Simulation summary

r2SCAN run on strontium disilicide (SrSi2) (space group P6/mmm) finished: volume = 22.8 Å³/atom; vs measured: SrSi2 (P4132): volume 23.26 Å³/atom (diffraction)